DFT results

Within LDA, Ga₂SeTe₂ (space group R3̄m, rhombohedral) is found to have an elastic stiffness constant C33 of 50.01 GPa, an elastic stiffness constant C44 of 11.25 GPa and a Poisson's ratio (Hill) of 0.366.
Cu₂Se (space group P3̄m1, trigonal) was studied in MACE-MPA-0 (machine-learned potential), where its elastic stiffness constant C11 equals 126.1 GPa, its elastic stiffness constant C12 equals 67.36 GPa, its elastic stiffness constant C13 equals 63.09 GPa, its elastic stiffness constant C33 equals 95.02 GPa and its elastic stiffness constant C44 equals 14.98 GPa.
Within r2SCAN, Ru4Ag2CuNi5 (space group Cm) (Cm order with 33% unlike pairs) is found to have an electronic density of states near the Fermi level (within about 0.4 eV) of 0.867 states/eV per atom, a degree of spin polarisation around E_F of -27.02 %, a highest spin moment of any atom of 1.696 μB and a total energy with respect to the Cm configuration with 44% unlike-atom pairs of 9.067 meV per atom.
V₂AlC MAX phase was studied in PET-OMat-S (machine-learned potential), where its heat of formation equals -0.6 eV/atom. Experimentally, it has a formation enthalpy of -188 kJ/mol (give or take 0.037, at 298 K, from a reaction's equilibrium temperature).
Within PBEsol, Ta₇Mo (space group Pmmm, orthorhombic) is found to have a mean atomic volume of 17 Å^3/atom.
Within DD-r2SCANH, CuSnCl₃ (space group Pm, monoclinic) is found to have a theoretical smallest valence-to-conduction band gap at the same k-point of 4.025 eV.
Within r2SCAN, ZnTaNi₂ (space group P4/mmm, tetragonal) is found to have an electronic density of states near the Fermi level (within about 0.2 eV) of 0.570 states/eV per atom.
Cd₂Zn₂STe₃ (space group R3m, rhombohedral) was studied in r2SCAN, where its directionally averaged hole effective mass (harmonic mean) equals 0.229 mₑ.
Within r2SCAN, Ti₂SbBi (space group R3̄m, rhombohedral) is found to have a mean atomic volume of 23 Å^3/atom.
ScTiFe₂C (space group P4/mmm, tetragonal) was studied in HSE03 (remark: doubtful: a missing or small moment may come from starting with too little spin, or none), where its electronic density of states near the Fermi level (within about 0.2 eV) equals 0.712 states/eV per atom.
Co₂Cu₂Ni (space group P1̄, triclinic) was studied in PBEsol, where its net spin moment equals 0.8 μB per atom.
Within evGW@r2SCAN, Al₅InP₂As₄ (space group P3m1, trigonal) (+2% strain along the [11̄00] axis, no transverse cell relaxation) is found to have a theoretical smallest valence-to-conduction band gap at the same k-point of 2.051 eV.
Within WC, La3Au3Bi2AsH3 (space group R3) (remark: doubtful) is found to have an electron effective mass m* of 1.28 mₑ.
Within HSE06, Nb2Ga (space group I4/mmm) is found to have a theoretical energy band gap of 0.0 eV.
Mg₄Ta₂Pd₃Ir₃ (space group P4/mmm, tetragonal) was studied in PET-OMat-S (machine-learned potential), where its mean atomic volume equals 16 Å^3/atom.
Within AM05, Sc₅Hf₃N₈ (space group R3̄m, rhombohedral) (remark: doubtful: it includes the strain energy of another functional's geometry) is found to have a heat of formation of -2.3 eV/atom.
hexagonal K3Bi (space group P63/mmc) (at 4 GPa) was studied in r2SCAN, where its mean atomic volume equals 36 Å^3/atom. In the lab, K3Bi (P63/mmc) at ambient pressure shows a volume of 45.17 Å³/atom (diffraction).
HfTiNbSn (space group P4mm, tetragonal) (-0.8% (001) biaxial strain) was studied in PBEsol+SOC, where its electronic density of states near the Fermi level (within about 0.2 eV) equals 0.712 states/eV per atom, its Fermi velocity averaged over the Fermi surface equals 3.770 10⁵ m/s, its strain energy E_s equals 1.629 meV per atom and its half-trace of the in-plane stress tensor (compression negative) equals -1.629 GPa.
Sc₂Zr₂Se₃S₃ (space group Pm, monoclinic) was studied in PBEsol (remark: doubtful), where its electronic density of states near the Fermi level (within about 0.2 eV) equals 0.271 states/eV per atom.
CdHfRh₄Zn₂ (space group P4/mmm, tetragonal) was studied in r2SCAN, where its theoretical density equals 11.63 g/cm³, its mean distance to the closest neighbouring atom equals 2.652 Å, its unit cell dimension a equals 4.385 Å, its unit-cell parameter c equals 6.189 Å and its ⟨d⟩ from the Cd site to its 14 NNs equals 2.900 Å.
Within HSE06, Ca₃Y (space group P4/mmm, tetragonal) (remark: doubtful: it includes the strain energy of another functional's geometry) is found to have a relative total energy (P4/nmm phase taken as zero) of 56.75 meV per atom.
C₁₆H₂₀S₂ (space group P1̄, triclinic) (at 2 GPa) was studied in HSE06+D3(BJ), where its theoretical energy band gap equals 3.2 eV.
Within HSE06, Tl₂BaPb₂Te₄ (space group C2/m, monoclinic) is found to have a theoretical energy band gap of 0.9 eV.
C₁₆H₂₈N₂S₂Zn (space group C2, monoclinic) was studied in rVV10, where its incompressibility equals 11 GPa.
Hf₂CN₄ (space group P3̄m1, trigonal) (+2% (0001) biaxial strain) was studied in PBEsol (remark: doubtful), where its directionally averaged hole effective mass (harmonic mean) equals 1.080 mₑ.
Within BEEF-vdW, Cu₃AsS₄ (space group P4̄3m, cubic) (-2.4% (001) biaxial strain) is found to have a theoretical energy band gap of 0.0 eV. In experiments on unstrained Cu3AsS4 (phase not stated), the band gap is 1.24 eV (298 K).
Within MS-PBEl, BaSrLi2P2 (space group P-3m1) is found to have a directionally averaged hole effective mass (harmonic mean) of 0.356 mₑ.
Within PBEsol, MnFe₈Ni₃ (space group Pmmm, orthorhombic) (at 5 GPa) is found to have an electronic density of states near the Fermi level (within about 0.4 eV) of 1.142 states/eV per atom, a degree of spin polarisation around E_F of -28.16 % and a highest spin moment of any atom of 2.823 μB.
Within PET-OMat-S (machine-learned potential), ErOF (space group R-3m) (-1% biaxial strain in the (0001) plane) is found to have a mean atomic volume of 13 Å^3/atom.
CoPdNi₅ (space group Imm2, orthorhombic) was studied in PET-OMat-S (machine-learned potential), where its lowest zone-centre optic mode frequency (negative when imaginary) equals 85.69 cm⁻¹.
BaLaAgSe₃ (space group P2₁/m, monoclinic) was studied in PBEsol, where its onset energy of strong light absorption (abs. coeff. 10/μm) equals 2.416 eV, its optical reflectance for 589 nm light equals 28.60 %, its optical constant n at 589 nm equals 3.288, its extinction coefficient at 589 nm equals 0.181, its optical constant n at 193 nm equals 1.918 and its extinction coefficient at 193 nm equals 2.067.
ZrTe2 (space group R-3m) was studied in LDA, where its electronic density of states near the Fermi level (within about 0.2 eV) equals 0.312 states/eV per atom, its Fermi velocity averaged over the Fermi surface equals 4.607 10⁵ m/s, its modulus of rigidity (Hill average) equals 13.97 GPa, its E_VRH equals 36.72 GPa, its elastic stiffness constant C11 equals 76.47 GPa and its elastic stiffness constant C12 equals 18.66 GPa.